{"compound": "Sr3SSe2", "space_group": "P-3m1, no. 164", "system": "(11-20) facet, slab thickness = 4.3 Å", "method": "HSE06 hybrid DFT", "electron affinity [eV]": 1.9}
{"compound": "SnSe2 (tin diselenide)", "space_group": "R-3m, no. 166", "system": "isolated sheet, layer count 1", "method": "r2SCAN meta-GGA", "electron affinity [eV]": 5.2, "expt.": "SnSe2 (P-3m1): electron affinity 5.18 eV (n-type)"}
{"compound": "NaBaAgSnSe4", "space_group": "I-4", "system": "(100) surface, 14.8 Å film", "method": "optB88-vdW", "electron affinity [eV]": 4.5}
{"compound": "In2S3 (indium sulfide)", "space_group": "Imm2, no. 44", "system": "(100) facet, slab thickness = 11.8 Å", "method": "PBEsol+D3(BJ)", "electron affinity [eV]": 4.6}
{"compound": "ZrSe2 (zirconium diselenide)", "space_group": "P-6m2, no. 187", "system": "isolated sheet, layer count 1", "method": "HSE03", "electron affinity [eV]": 5.5, "expt.": "ZrSe2 (P-3m1): electron affinity 5.02 eV ((001) face, photoemission threshold minus known band gap)"}
{"compound": "K4MgCdSn2", "space_group": "P-6m2, no. 187", "system": "(11-20) facet, slab thickness = 5.2 Å", "method": "r2SCAN meta-GGA", "electron affinity [eV]": 2.0}
{"compound": "Pb3Sn2S4Se", "space_group": "I4mm, no. 107", "system": "(100) facet, slab thickness = 8.3 Å", "method": "DFT (PBEsol)", "remark": "doubtful: the cells may differ in a second way, such as a distortion that only some of them made, so their differences needn't come from the stated change", "electron affinity [eV]": 3.5}
{"compound": "SrAuAs", "space_group": "P-6m2, no. 187", "system": "(11-20) facet, slab thickness = 8.9 Å", "method": "r2SCAN+SOC", "electron affinity [eV]": 3.3}
{"compound": "KLiZnTe2", "space_group": "C2/m, no. 12", "system": "(100) facet, slab thickness = 12.0 Å", "method": "optB86b-vdW", "electron affinity [eV]": 2.9}
{"compound": "GaAlNP", "space_group": "Pmc21", "system": "(110) surface, 6.1 Å film", "method": "HSE06 hybrid DFT", "electron affinity [eV]": 2.9}
{"compound": "Mg2SnSiAs4", "space_group": "I-4, no. 82", "system": "(100) facet, slab thickness = 12.0 Å", "method": "HISS", "electron affinity [eV]": 3.7}
{"compound": "CuAlSeTe", "space_group": "Cc, no. 9", "system": "(010) facet, slab thickness = 4.1 Å", "method": "HISS", "electron affinity [eV]": 3.0}